compound	symmetry	case	functional	remark	result	measured
AlMn2	I4/mmm	temperature: 300	Boltzmann equation in r2SCAN	-	mean width of the phonons, as a share of their frequency, at 300 K by the Boltzmann equation in r2SCAN 0.85 %; share of the lattice thermal conductivity that is tunnelling between modes at 300 K by the Boltzmann equation in r2SCAN 0.81 %	-
Zn2SrP2	P-3m1	-	DFT-r2SCAN	-	calculated band gap 1.1 eV	band gap = 1.7 eV (powder, diffuse reflectance)
AlNb4C2	P6_3/mmc	-	DFT-PBEsol	-	bulk modulus 207 GPa	-
Sr2O2F2	C2/m	-	derived from diffusion Monte Carlo on cohesion (with LDA's fixed nodes) and from the RPA on formation and cohesion (on r2SCAN's orbitals)	-	shortfall of the RPA's cohesive energy 0.18 eV per atom	-
Pd2Li3H4	C2/m	-	DFT-r2SCAN	-	density 4.71 g/cm³; energy above competing phases 40 meV/atom; cohesive energy 2.87 eV/atom; states at Fermi level 0.10 per eV per atom	-
PbPo	Fm-3m	-	r2SCAN+rVV10	-	density 9.51 g/cm³; energy above competing phases -144 meV/atom; cohesive energy 3.10 eV/atom	density = 9.6 g/cm³ (halite)
Mn4As3	C2/m	-	DFT-r2SCAN	-	density 6.16 g/cm³; energy above competing phases 23 meV/atom; cohesive energy 3.49 eV/atom; states at Fermi level 0.28 per eV per atom	-
Ir2ScSi2	I4/mmm	-	DFT-r2SCAN	-	energy of formation -1.1 eV/atom	-
LaN2	C2/c	-	r2SCAN+rVV10	-	bulk modulus 113 GPa	-
Ba3InAs3	Pnma	-	AMSET (on r2SCAN's bands)	-	mobility of electrons in the cell 40.5 cm²/(V s); mobility of holes in the cell 24.0 cm²/(V s)	-
TiHf4N4	I4/m	double counting: fixed, bands: r2scan, kelvin: 600	r2SCAN+DMFT at 600 K with a fixed double counting	-	magnetic ions' share of the states at the poorer edge of the gap by DMFT, taken as 0 if there is no gap or a wide band sets it 0.00 %	-
Ba8As5H	C2	-	the RPA on formation and cohesion (on r2SCAN's orbitals)	from grey As	formation energy by the RPA -1.21 eV per atom	-
Sn2La5O12	C2/m	-	DFT-r2SCAN	-	largest atomic moment 0.15 μB; magnetisation 0.04 T; size of the spin polarisation at Fermi level 97 %	-
Hf3Li5Se8	R-3m	-	r2SCAN+rVV10	-	volume 20 Å³/atom	-
TiNiTeO6	R3	-	r2SCAN+U	the magnetic order is undecided	largest atomic moment 1.67 μB; magnetisation 0.00 T; lead of parallel spins over the best other order 0.0 meV per magnetic atom	-
GaFe3Zr2	P6_3/mmc	-	PBEsol+DMFT at 600 K with a fixed double counting	-	magnetic ions' share of the states at the poorer edge of the gap by DMFT, taken as 0 if there is no gap or a wide band sets it 0.00 %; mean lasting moment of the Fe atoms by DMFT 1.14 μB	-
Co3Ga2Ge2	Immm	-	PBEsol+DMFT at 600 K with a fixed double counting, paramagnetic	-	paramagnet's gap by DMFT 0.0 eV; mass enhancement by DMFT 1.44; electronic heat capacity coefficient γ by DMFT, per formula unit 13.0 mJ/(mol K²); instantaneous local moment by DMFT 1.378 μB; lasting local moment by DMFT 0.24 μB	-
BaHgS2	Pmc21	-	an optimally tuned hybrid (PBE-based, with a spin-orbit correction)	-	calculated excess of the least direct gap over the band gap, by the optimally tuned hybrid 0.08 eV	-
Ga2O3	Cc	(0 1 0) facet	DFT-r2SCAN	-	surface energy 0.5 J/m2	-
GaFeMn	Pnma	-	DFT-r2SCAN	-	density 7.57 g/cm³; energy above competing phases 13 meV/atom; cohesive energy 3.74 eV/atom; states at Fermi level 0.40 per eV per atom	-
Nb3Ti2B6	Cmmm	-	the RPA on formation and cohesion (on r2SCAN's orbitals)	-	cohesive energy by the RPA 6.67 eV per atom	-
Zr2Ni12P7	P-6	-	DFT-r2SCAN	-	density 7.42 g/cm³; energy above competing phases 1 meV/atom; cohesive energy 5.11 eV/atom; states at Fermi level 0.35 per eV per atom	-
CaBaSi	Pnma	-	DFT-HSE06	-	volume 33 Å³/atom	-
SrBaNBr	R-3m	(01-15) facet	r2SCAN+rVV10	-	surface energy 0.5 J/m2	-